Within DFT-r2SCAN, YRuSi in P4/nmm is found to have an average DOS within approximately ±0.2 eV of the Fermi level of 0.588 states/eV per atom.

Within DFT-r2SCAN, CoB (cobalt monoboride) in Pnma (under biaxial strain of +0.8% in the (001) plane) is found to have an average DOS within approximately ±0.2 eV of the Fermi level of 0.214 states/eV per atom, an elastic strain energy of 1.641 meV atom⁻¹ and an avg. in-plane stress (+ = tension) of 4.082 GPa.

GaAl5As6 in P-4m2 (in the GaAl5P6 lattice) was studied in DFT-HSE06, where its computed bandgap equals 1.89 eV.

GaAl3P3Sb in Amm2 was studied in GFN1-xTB (tight binding), where its mean atomic volume equals 22.5 A^3/atom.

Within PET-OMat-S (machine-learned potential), Mo3Cu2Al in P4/mmm is found to have a bulk modulus of 191 GPa.

BaMoO4 in I41/amd was studied in DFT-PBEsol (remark: doubtful), where its c-axis κ_lat at room temperature equals 4.035 W/m·K.

MnFe2Al in Fm-3m was studied in DFT-PBEsol (remark: not the ground state), where its ΔHf equals -0.22 eV per atom.

Within DFT-PBEsol, InAl4Sb5 in Imm2 (+3% biaxial strain in the (001) plane, other dimensions held) (remark: doubtful) is found to have a ⟨ε∞⟩ of 13.88 and an isotropically averaged refractive index n(λ → ∞) of 3.725.

Within DFT-r2SCAN, TiNb3C2N2 in I4/mmm is found to have a computed bandgap of 0.00 eV.

ordered Mg0.5Zn0.5Te in P-4m2 (+2.4% axial strain in the [001] direction) was studied in DFT-r2SCAN, where its computed minimum direct band gap equals 2.074 eV.

BiSeO in I4/mmm (+1% axial strain in the [001] direction) was studied in DFT-r2SCAN, where its mean atomic volume equals 20.8 A^3/atom.

Mo2InGaO6 in Pm was studied in BEEF-vdW, where its mean atomic volume equals 14.2 A^3/atom.

Within DFT-PBEsol, Au3Cu in I4/mmm (under biaxial strain of +2.4% in the (100) plane) (remark: without LO-TO splitting) is found to have a maximum zone-center phonon frequency (no LO-TO splitting) of 161 cm⁻¹.

Experiment gives KN3 (I4/mcm) a bulk modulus of 18.6 GPa. KN3 (potassium azide) in R-3m was studied in PET-MAD-S 1.6 (machine-learned potential), where its bulk modulus equals 18 GPa.

Ag2CuSiTe4 in I-42m (+3% uniaxial strain along [001]) was studied in DFT-PBEsol (remark: without LO-TO splitting), where its maximum zone-center phonon frequency (no LO-TO splitting) equals 319 cm⁻¹.

half-Heusler TiIrAs in F-43m (2 GPa) was studied in DFT-r2SCAN (remark: without LO-TO splitting), where its maximum zone-center phonon frequency (no LO-TO splitting) equals 262 cm⁻¹.

Within AM05, MgCd4Se2Te3 in R3m is found to have a conduction-band effective mass of 0.08 mₑ.

SrPt3Sn2 in P6/mmm was studied in HSEsol+SOC, where its average DOS within approximately ±0.2 eV of the Fermi level equals 0.449 states/eV per atom.

Within PBEsol+D3(BJ), BeZn3Te4 in P-43m (under biaxial strain of +1.5% in the (111) plane) is found to have a computed minimum direct band gap of 1.739 eV.

ordered Mg0.5Hg0.5Te in C2/m was studied in MACE-MPA-0 (machine-learned potential), where its mean atomic volume equals 31.5 A^3/atom.

Sc2C in R-3m was studied in DFT (LDA), where its average DOS within approximately ±0.2 eV of the Fermi level equals 0.873 states/eV per atom and its mean Fermi speed equals 1.830 10⁵ m/s.

Measurements on Ga2O3 (β, monoclinic) find a band gap of 4.8 eV (approximate). Within DFT-HSE06, Ga2O3 (gallium(III) oxide) in C2/m is found to have a computed bandgap of 3.01 eV.

Experimentally, TiTe2 (P-3m1) has a volume of 26.76 Å³/atom (diffraction). Within HSEsol, TiTe2 (titanium ditelluride) in Fd-3m is found to have a mean atomic volume of 26.7 A^3/atom.

Within DFT-PBEsol, LaNb2Al4 in I4/mmm (remark: without LO-TO splitting) is found to have a maximum zone-center phonon frequency (no LO-TO splitting) of 337 cm⁻¹.